First-principles data

Compound	Space group	System	Functional	Remark	Result	expt.
MnK2F4 (0 0 1)	I4/mmm	19.7 Å thick	GGA-PBEsol	-	avg. NN distance r_NN 2.243 Å; geometric slab thickness excluding atomic radii 17.27 Å; minimum interatomic distance 2.069 Å	-
GeSiCSn (11-20)	R3m	3.7 Å thick	PET-OMAD-S (machine-learned potential)	-	surface energy 1.0 J/m^2	-
rock salt ScN (0 0 1)	-	13.5 Å thick	LAK	-	theoretical E_gap 0.5 eV	bulk ScN (Fm-3m): band gap 0.9 eV
TaPO	P21/c	-	GGA-PBE	-	V/N 15 Å3/atom	-
ordered ZrGe0.5Si1.5	C2/m	-	GGA-PBE	-	D(E) averaged from about 0.4 eV below to about 0.4 eV above E_F 0.265 states/eV per atom	-
ordered PbSe0.6Te0.4 (1 0 0)	C2/m	12.9 Å thick	PW91	doubtful: it includes the strain energy of another functional's geometry	surface energy 0.4 J/m^2	-
rock-salt BaS	Fm-3m	(110) surface, 20.2 Å film	MACE-MPA-0 (machine-learned potential)	-	surface energy 0.7 J/m^2	-
CoFeB2	Amm2	-	vdW-DF-cx	-	magnetization M 0.2 Bohr magnetons per atom	-
WTa2	P4/mmm	-	GGA-PBE	-	V/N 17 Å3/atom	-
Ga4PN3	P-43m	-	PET-MAD-S 1.6+D3(BJ) (machine-learned potential)	-	V/N 13 Å3/atom	-
FeHfSi (0 1 0)	Pnma	3.9 Å thick	r²SCAN	doubtful: it includes the strain energy of another functional's geometry	surface energy 2.8 J/m^2	-
rhombohedral BiI3	R-3	sheet, 2 layers	LDA	-	valence band maximum below the vacuum level 6.6 eV	BiI3 (R-3): ionisation energy 6.3 eV (film, ultraviolet photoelectron spectroscopy)
HAlO2	-	sheet	WC	-	conduction band minimum below the vacuum level 1.1 eV	-
ullmannite-type PdSbTe (0 0 1)	-	6.6 Å thick	GGA-PBE	-	avg. NN distance r_NN 2.677 Å; geometric slab thickness excluding atomic radii 5.181 Å; minimum interatomic distance 2.620 Å	-
Hg2Zn2S3Se	P3m1	(11-20) surface, 4.1 Å film	GGA-PBE	-	avg. NN distance r_NN 2.361 Å; geometric slab thickness excluding atomic radii 2.534 Å; minimum interatomic distance 2.273 Å	-
TaWS4	P-6m2	Bi substituting for Ta, 1 in 4	r²SCAN	doubtful: it includes the strain energy of another functional's geometry	substitutional energy 5.6 eV	-